Simulation summary

crystal & space group & system & functional & remark & result & expt. \\
\hline
tetragonal Pb₃CdSSe₃ & P4mm & -0.5% (001) biaxial strain & DFT (r2SCAN) & - & ε_⊥ (normal to the (001) plane) 0.157 % & - \\
trigonal Pt-Mg compound Pt₂Mg₃ & P3̄m1 & - & HSE12s & - & calculated electronic band gap 0.00 eV & - \\
cubic tungsten nickel gallium sulfide W₄NiGaS₈ & F4̄3m & - & DFT (PBEsol) & doubtful: the average over energy may be far from the value at the Fermi level itself, and can even change the other way & density of states N(E) averaged over approximately E_F ± 0.4 eV 0.440 states/eV per atom & - \\
C24H56BiI9N4 & P-1 & - & DFT (PBEsol) & doubtful: the cell isn't fully relaxed & cell volume per atom 12.5 A^3/atom & volume = 12.49 Å³/atom (290 K, diffraction) \\